r2SCAN predicts that FeBe8Ge3Si4P16 in I-4 has a V/N of 17.0 Å^3/atom. r2SCAN predicts that BaPr<sub>2</sub>PdO<sub>5</sub> in P4/mbm has a V/N of 15.3 Å^3/atom. When it is measured, the volume is 15.03 Å³/atom (diffraction). r2SCAN+rVV10 predicts that LiZn<sub>2</sub>GaS<sub>4</sub> in I-42m has a V/N of 19.4 Å^3/atom. r2SCAN gives Gd<sub>2</sub>GeB<sub>2</sub>O<sub>8</sub> in Pbcn a V/N of 10.7 Å^3/atom. Experiment gives Gd2GeB2O8 (Pbcn) a volume of 10.67 Å³/atom (293 K, diffraction). LDA gives Li2ZrN2 in P-3m1 a V/N of 9.7 Å^3/atom. r2SCAN gives Ir<sub>2</sub>Pd in Immm a V/N of 14.3 Å^3/atom. r2SCAN predicts that NaLaAgSi3 in Fmmm has a V/N of 22.3 Å^3/atom. r2SCAN+D4 gives SbS in P-3m1 a V/N of 26.0 Å^3/atom. r2SCAN+rVV10 predicts that Zr4ZnGa10Al in P4mm has a V/N of 16.8 Å^3/atom. r2SCAN predicts that RuZn<sub>16</sub>Sn<sub>15</sub>As<sub>24</sub>N<sub>8</sub> in P1 has a V/N of 21.4 Å^3/atom. r2SCANh predicts that double perovskite LiLa<sub>2</sub>MoO<sub>6</sub> has a V/N of 12.5 Å^3/atom. Experimentally, it has a volume of 12.54 Å³/atom (295 K, diffraction). r2SCAN+U gives NiZr(BO<sub>3</sub>)<sub>2</sub> in R-3 a V/N of 9.8 Å^3/atom. r2SCAN gives YAu<sub>3</sub>Ga<sub>2</sub> in C2/m a V/N of 18.9 Å^3/atom. r2SCAN gives Pd<sub>3</sub>HgPbSe<sub>2</sub> in R-3m a V/N of 21.2 Å^3/atom. r2SCAN gives Hf<sub>3</sub>CS<sub>3</sub> in P2<sub>1</sub>/m a V/N of 17.7 Å^3/atom. r2SCAN gives La<sub>27</sub>MgIr<sub>17</sub> in P1 a V/N of 27.1 Å^3/atom. r2SCAN gives Cd3ZnTe4 in I-42m a V/N of 33.4 Å^3/atom. r2SCAN gives Ba4CaCuSi8B4O28 in Fmm2 a V/N of 13.2 Å^3/atom. r2SCAN gives RbLiS<sub>2</sub>O<sub>7</sub> in P-1 a V/N of 14.0 Å^3/atom. r2SCAN+U+rVV10 gives calcite-type VBO<sub>3</sub> a V/N of 8.9 Å^3/atom. Measurements on VBO3 (R-3c) find a volume of 8.64 Å³/atom (diffraction). r2SCAN+rVV10 gives Hg<sub>3</sub>Te<sub>2</sub>S in Imm2 a V/N of 31.4 Å^3/atom. r2SCAN+rVV10 gives CaWO4 in I41/a a V/N of 12.8 Å^3/atom. Experimentally, it has a volume of 13.02 Å³/atom (298 K, diffraction). r2SCAN gives Ag<sub>8</sub>In<sub>2</sub>Ga in C2/m a V/N of 18.1 Å^3/atom. r2SCAN gives Cu<sub>4</sub>Hg<sub>8</sub>PtGa<sub>3</sub>S<sub>16</sub> in I-4 a V/N of 22.0 Å^3/atom. r2SCAN gives Hf2Ti3Si4 in P41212 a V/N of 15.9 Å^3/atom. r2SCAN+rVV10 gives InSbS in C2/m a V/N of 29.5 Å^3/atom. r2SCAN gives GeSi3O8 in Immm a V/N of 8.2 Å^3/atom. r2SCAN predicts that CaAuAl in Pnma has a V/N of 21.2 Å^3/atom. r2SCANh predicts that Ga<sub>2</sub>MoO<sub>6</sub> in P4<sub>2</sub>/mnm has a V/N of 10.2 Å^3/atom. r2SCAN+rVV10 gives Hg<sub>2</sub>CdS<sub>3</sub> in Cmc2<sub>1</sub> a V/N of 25.4 Å^3/atom. r2SCAN predicts that ordered Sn<sub>0.125</sub>Si<sub>0.875</sub> in P-43m has a V/N of 21.7 Å^3/atom. r2SCAN+U predicts that FeGa<sub>2</sub>(PO<sub>4</sub>)<sub>3</sub> in C2 has a V/N of 13.1 Å^3/atom.